formula; space group; case; theory; remark; result; expt.
Ag; Im-3m; at 5 GPa; DFT (PBEsol); -; calculated VBM–CBM gap 0.00 eV; Ag (Fm-3m) at ambient pressure: band gap = 0 eV (a metal, no gap)
Fe5CrSi2; I4/mmm; -; DFT (PBEsol); doubtful; "density ρ 7.726 g/cm3; average nearest-neighbour interatomic distance 2.356 Å; cell parameter a 3.821 Å; lattice parameter c 11.40 Å; average Si-site bond length (14 nearest neighbors) 2.516 Å"; -
Co2Pt3Mn; Pmm2; -; DFT (PBEsol); doubtful; "density of states within about 0.2 eV of the Fermi energy 1.265 states/eV per atom; spin polarization near the Fermi level -20.18 %"; -
Sn3C4; C2/m; -; DFT (r2SCAN); -; calculated VBM–CBM gap 0.00 eV; -
SnPt5Sb; P4/mmm; -; DFT (r2SCAN); -; formation energy from the elements -0.34 eV atom⁻¹; -
C6H17PN2O5; P-1; -; rVV10; doubtful: the cell isn't fully relaxed; volume 7.9 Å3/atom; -
MoW2S5Te; P3m1; -; r2SCAN+D3(BJ); -; electron band mass 0.41 m_e; -
Mg2HgS2Te; P3m1; +1% uniaxial strain along [0001]; DFT (LDA); -; volume 26.2 Å3/atom; -
YSi3; I4/mmm; -; DFT (PBEsol); -; volume 17.1 Å3/atom; -
BaCu2O2; I41/amd; +1.5% biaxial strain in the (110) plane; DFT (PBEsol); -; volume 16.3 Å3/atom; unstrained BaCu2O2 (I41/amd): volume = 16.48 Å³/atom (diffraction)
GaSb5Te9; P3m1; -; DFT (LDA); doubtful: it includes the strain energy of another functional's geometry; formation energy from the elements -0.11 eV atom⁻¹; -
AlHfZr4N6; C2/m; -1% biaxial strain in the (001) plane; hybrid DFT (HSE06); -; calculated VBM–CBM gap 0.00 eV; -
ZnMg2BN3; P6_3/mmc; -; PET-OMat-S (machine-learned potential); -; lowest q = 0 optical phonon frequency ν_opt (minus sign if imaginary) 42.43 cm⁻¹; -
IrTi2Si2; P4/mbm; -; SevenNet-0 (machine-learned potential); -; lowest q = 0 optical phonon frequency ν_opt (minus sign if imaginary) 43.26 cm⁻¹; -
Fe2MnSi; Pm-3m; -; DFT (PBEsol); not the ground state; "density of states within about 0.4 eV of the Fermi energy 0.978 states/eV per atom; spin polarization near the Fermi level 75.83 %; largest atomic spin magnetic moment 2.455 μ_B; relative energy vs. Fm-3m ordering 93.25 meV/atom"; -
GaLi2Ba; R-3m; -; vdW-DF-C09; -; calculated VBM–CBM gap 0.00 eV; -
Zr2V2SiGe; I4mm; -; GAM; -; density of states within about 0.2 eV of the Fermi energy 0.549 states/eV per atom; -
ZrBi; P213; -; PET-OMAD-S (machine-learned potential); -; formation energy from the elements -0.49 eV atom⁻¹; -
NaClF; I4/mmm; +1.6% biaxial strain in the (110) plane, other dimensions held; SCAN0; -; calculated VBM–CBM gap 4.60 eV; -
Al3Ga4Sb4As3; Imm2; -; PET-OMat-S (machine-learned potential); -; "G_VRH 31.35 GPa; E_Hill 78.02 GPa; isotropic Poisson ratio (VRH) 0.244; calculated Vickers hardness (empirical relation) 4.733 GPa; polycrystalline longitudinal elastic wave velocity vl 4.467 km s⁻¹; polycrystalline transverse sound velocity 2.598 km s⁻¹"; -
CdZnSi2As4; I-4; -; MACE-MPA-0 (machine-learned potential); -; bulk modulus K 68 GPa; -
Co3Mo; P-6m2; -; RPA@PBEsol; doubtful: it includes the strain energy of another functional's geometry; formation energy from the elements 0.20 eV atom⁻¹; Co3Mo (P63/mmc): formation enthalpy = -21.2 kJ/mol (298 K, solid-electrolyte emf data)
Al3In2PAs4; Imm2; -; DFT (r2SCAN); -; calculated VBM–CBM gap 1.57 eV; -
TaSc2C2; C2/c; -1% biaxial strain in the (001) plane; DFT (r2SCAN); -; volume 14.3 Å3/atom; -
BiGa2Sr2; Cmmm; +3% biaxial strain in the (001) plane, other dimensions held; HSEsol+SOC; -; calculated VBM–CBM gap 0.00 eV; -
bismuth monotelluride (BiTe); F-43m; -; DFT (r2SCAN); -; "density ρ 6.029 g/cm3; average nearest-neighbour interatomic distance 3.111 Å; cell parameter a 7.184 Å; shortest Bi–X distance (X any atom) 3.111 Å"; BiTe (tsumoite, P-3m1): density = 8.23 g/cm³
AgRb5O2Te; P4/mmm; -; evGW0@r2SCAN; -; calculated VBM–CBM gap 2.67 eV; -
RhV; Cmmm; -3% biaxial strain in the (001) plane; PET-OMat-S (machine-learned potential); -; volume 13.3 Å3/atom; unstrained RhV (P4/mmm): volume = 13.58 Å³/atom (diffraction)
Au3RhTiHf; P4mm; -; DFT (PBEsol); doubtful: two programs disagree under PBEsol; n(193 nm) 1.348; -
Zn5CdMgO7; R3m; -; DFT (PBEsol); -; formation energy from the elements -1.57 eV atom⁻¹; -
Zn2SnMgO4; P2/m; -; MACE-MPA-0 (machine-learned potential); -; "G_VRH 24.70 GPa; E_Hill 68.54 GPa; isotropic Poisson ratio (VRH) 0.387; polycrystalline longitudinal elastic wave velocity vl 4.817 km s⁻¹; polycrystalline transverse sound velocity 2.066 km s⁻¹; Debye temperature ΘD from the average sound velocity 302.6 K"; -
Co2V; Fd-3m; -; MACE-MPA-0 (machine-learned potential); -; bulk modulus K 168 GPa; -